Calculated properties

When ZrSi6C7 [I-4m2] is calculated with PET-OMat-S (machine-learned potential), the formation enthalpy is -0.16 eV per atom.
We ran SevenNet-0 (machine-learned potential) on Pb2SbNbO6 [Amm2] (+0.8% biaxial strain in the (001) plane) and found that its strain-induced change in total energy is 1.186 meV per atom and its ⟨σ_∥⟩ (tension positive) is 1.410 GPa.
We ran GGA-PBEsol on W2NbMoGe2Si6 [Pm] (+2% equibiaxial strain in (001)) and found that its DOS within ~0.4 eV of E_F is 0.241 states/eV per atom, its strain-induced change in total energy is 15.23 meV per atom and its ⟨σ_∥⟩ (tension positive) is 8.473 GPa.
We ran GFN1-xTB (tight binding) on GaAlAs2 [P3m1] (at 0.5 GPa) and found that its mean atomic volume is 22.6 Å³ per atom.
When Al2SeS [P-6m2] is calculated with PBE+D3(BJ), the frequency of the lowest Γ-point optical mode (negative values denote imaginary frequencies) is 25.90 1/cm.
When ZrTaTi2Si4 [Pmmm] is calculated with GGA-PBE, the DOS within ~0.2 eV of E_F is 0.533 states/eV per atom.
We ran GGA-PBEsol on cubic ZrO2 [Fm-3m] (at a pressure of 6 GPa) and found that its a is 5.029 angstrom, its volumetric mass density is 6.434 g/cm³, its mean nearest-neighbour (NN) spacing is 2.178 angstrom, its d_min(Zr–first shell) is 2.178 angstrom, its d_max from Zr to its first coordination shell is 2.178 angstrom and its relative change in volume ΔV/V_0 is -2.221 %. Measurements on ZrO2 (cubic, Fm-3m) at ambient pressure find a density of 5.89 g/cm³ (single crystal, synthetic gem cubic zirconia). Measurements on ZrO2 (fluorite, Fm-3m) at ambient pressure find a = 5.1 Å.
We ran GGA-PBEsol on cubic perovskite BaRuO3 (at a pressure of 6 GPa) and found that its mean atomic volume is 12.2 Å³ per atom. In experiments on BaRuO3 (R-3m) at ambient pressure, the volume is 13.78 Å³/atom (diffraction).
We ran PET-MAD-S 1.6 (machine-learned potential) on TiVGe4 [F222] and found that its frequency of the lowest Γ-point optical mode (negative values denote imaginary frequencies) is 91.76 1/cm.
When CsRbPdBr5F [Imm2] is calculated with rSCAN (remark: doubtful), the reciprocal of the direction-averaged inverse hole effective mass is 1.150 m_e.
We ran LDA on rock-salt YS and found that its DOS within ~0.2 eV of E_F is 0.415 states/eV per atom and its mean Fermi velocity ⟨v_F⟩ is 9.549 10⁵ m/s.
When ZrTa2C3 [C2/m] (ordered, space group Immm) is calculated with GGA-PBEsol, the DOS within ~0.4 eV of E_F is 0.293 states/eV per atom.
We ran r²SCAN on In6PN5 [P31m] and found that its formation enthalpy is -0.08 eV per atom.
When LaZrBr2 [R3m] (+1% biaxial strain in the (0001) plane) is calculated with LDA, the mean Fermi velocity ⟨v_F⟩ is 1.064 10⁵ m/s, the strain-induced change in total energy is 1.508 meV per atom and the ⟨σ_∥⟩ (tension positive) is 0.770 GPa.
When rock-salt ScN is calculated with LDA, the Poisson's ratio ν_H in the Hill approximation is 0.187, the longitudinal wave velocity of the polycrystalline aggregate is 10.13 km/s, the transverse elastic wave velocity in the polycrystal is 6.283 km/s and the Debye temperature from elastic constants is 930.2 K. As measured, it has a Debye temperature of 721 K.
We ran r²SCAN on CuCoMnO4 [Cmcm] and found that its calculated E_CBM − E_VBM over the mesh k-points only (may exceed the true E_g, taken as 0 if below 0.1 eV) is 0.00 eV.
When ZrNbO4 [C2/m] is calculated with MACE-MPA-0 (machine-learned potential), the frequency of the lowest Γ-point optical mode (negative values denote imaginary frequencies) is -89.93 1/cm.
We ran r²SCAN on In7GaZrSe7 [P3m1] and found that its DOS within ~0.4 eV of E_F is 0.336 states/eV per atom.
When NaLuHf2O6 [Pmm2] is calculated with GGA-PBEsol, the volumetric mass density is 8.094 g/cm³, the mean nearest-neighbour (NN) spacing is 2.068 angstrom, the a is 3.966 angstrom, the cell parameter along the b axis is 8.090 angstrom, the lattice parameter c is 4.162 angstrom and the mean distance between the sodium site and the 20 closest atoms is 3.220 angstrom.
We ran SevenNet-0 (machine-learned potential) on SrPb3 [Pm-3m] and found that its formation enthalpy is -0.36 eV per atom.
We ran MACE-MPA-0 (machine-learned potential) on InB2N2P [P3m1] (remark: doubtful: it relaxed to a cell whose proportions differ from the given one's by over 8%) and found that its mean atomic volume is 10.7 Å³ per atom.
We ran PBE0@PBE on a two-dimensional crystal of Sn3PbS2Se2 (in-plane strain: +0.75%, biaxial) (remark: doubtful) and found that its ionization energy is 5.14 eV.
We ran GGA-PBE on SnGe3Si2N8 [Pm] (-1.5% axial strain in the [100] direction) and found that its calculated lowest direct bandgap is 2.053 eV.
When Sc2In3AlN6 [Pm] (-1% axial strain in the [100] direction) is calculated with GGA-PBEsol, the mean atomic volume is 11.4 Å³ per atom.
We ran r²SCAN on SnO2 [P42/nmc] (remark: doubtful: it includes the strain energy of another functional's geometry) and found that its formation enthalpy is -1.70 eV per atom. Measurements on SnO2 (tetragonal, P42/mnm) find a formation enthalpy of -580.7 kJ/mol (298 K).
When wolframite-type MgWO4 (-2% equibiaxial strain in (010)) is calculated with r²SCAN, the mean atomic volume is 10.7 Å³ per atom. When unstrained MgWO4 (P2/c) is measured, the volume is 10.98 Å³/atom (diffraction).
We ran HSEsol on Sc3InAl2N6 [P3m1] (at 8 GPa) and found that its calculated lowest direct bandgap is 2.430 eV.
When As2O5 [Fdd2] is calculated with GGA-PBEsol (remark: doubtful), the reciprocal of the direction-averaged inverse hole effective mass is 7.518 m_e.
We ran GGA-PBE on Mn2SSe [P3m1] (+0.8% equibiaxial strain in (10-10)) (remark: not the ground state) and found that its mean atomic volume is 24.7 Å³ per atom.
When LiNi3Cu3Ga [Amm2] is calculated with GGA-PBEsol, the formation enthalpy is -0.11 eV per atom.
We ran PW91 on WMoSi4 [C2/m] (+1% equibiaxial strain in (001)) and found that its DOS within ~0.2 eV of E_F is 0.089 states/eV per atom.
When B-Ta2O5 (at a pressure of 6 GPa) is calculated with HSE06@PBE, the calculated energy gap is 5.14 eV. In experiments on Ta2O5 (phase not stated) at ambient pressure, the band gap is 4.0 eV.